{"formula": "hafnium molybdenum germanide (HfMoGe4)", "sg": "C2/m", "xc": "r2SCAN", "V/N [Å^3/atom]": 16}
{"formula": "Y-Zr-Sn compound YZrSn4", "sg": "F-43m", "xc": "PET-MAD-S 1.6 (machine-learned potential)", "remark": "without LO-TO splitting", "ω_max(Γ) [cm⁻¹]": 216}
{"formula": "Hg7S2Te5", "sg": "R3m", "xc": "r2SCAN", "heat of formation [eV atom⁻¹]": -0.2}
{"formula": "Al2Au2S3Se", "sg": "Cm", "case": "keeping the Au2Ga2SeS3 lattice", "xc": "PBEsol", "remark": "without LO-TO splitting", "ω_max(Γ) [cm⁻¹]": 416}
{"formula": "calcium tin sulfide (CaSnS2)", "sg": "P4/mmm", "xc": "LDA", "remark": "doubtful", "structural energy difference relative to the P21/m form [meV atom⁻¹]": -21.58}
{"formula": "Ga7P2Sb5", "sg": "R3m", "xc": "PBEsol", "elastic constant C44 [GPa]": 30.56, "Voigt-Reuss-Hill Poisson ratio ν_VRH": 0.249, "H_V (empirical estimate) [GPa]": 5.235, "polycrystalline longitudinal elastic wave velocity v_l [km s⁻¹]": 4.434, "aggregate shear-wave velocity V_S [km s⁻¹]": 2.563, "Debye temperature from elastic wave velocities [K]": 285.8}
{"formula": "antiperovskite InNSc3", "case": "-3.6% strain applied along the [110] axis", "xc": "PBEsol", "remark": "without LO-TO splitting", "ω_max(Γ) [cm⁻¹]": 530}
{"formula": "Ag2O7Sb2", "sg": "C2/m", "xc": "MACE-MPA-0 (machine-learned potential)", "remark": "doubtful: it relaxed to a cell whose proportions differ from the given one's by over 8%", "V/N [Å^3/atom]": 16}
{"formula": "TaW2Mo", "sg": "Imm2", "xc": "MACE-MPA-0 (machine-learned potential)", "G_VRH [GPa]": 127.0, "VRH Young's modulus [GPa]": 337.5, "Voigt-Reuss-Hill Poisson ratio ν_VRH": 0.329, "polycrystalline longitudinal elastic wave velocity v_l [km s⁻¹]": 5.525, "aggregate shear-wave velocity V_S [km s⁻¹]": 2.790, "Debye temperature from elastic wave velocities [K]": 366.5}
{"formula": "O2Te", "sg": "Fdd2", "xc": "PBEsol", "remark": "doubtful: it relaxed to a cell whose proportions differ from the given one's by over 8%", "V/N [Å^3/atom]": 16, "lab value": "O2Te (P41212): volume 14.70 Å³/atom (diffraction)"}
{"formula": "rubidium mercury fluoride (Rb2HgF6)", "sg": "Fm-3m", "xc": "HSE06", "remark": "doubtful: a missing or small moment may come from starting with too little spin, or none", "computed bandgap [eV]": 0.0}
{"formula": "BiMg4P2Rb", "sg": "P4/mmm", "xc": "HSE06", "computed minimum direct band gap [eV]": 1.385}
{"formula": "MgHfZn4", "sg": "P6/mmm", "xc": "PET-OMAD-S (machine-learned potential)", "remark": "without LO-TO splitting", "ω_max(Γ) [cm⁻¹]": 268}
{"formula": "α-BaO8P2Zr", "sg": "C2/m", "xc": "MACE-MPA-0+D3(BJ) (machine-learned potential)", "heat of formation [eV atom⁻¹]": -3.0}
{"formula": "InGaAlPTe3", "sg": "Cm", "xc": "PET-OMat-S (machine-learned potential)", "V/N [Å^3/atom]": 30}
{"formula": "Cu2ZrCl6", "sg": "R-3", "xc": "rVV10", "V/N [Å^3/atom]": 23}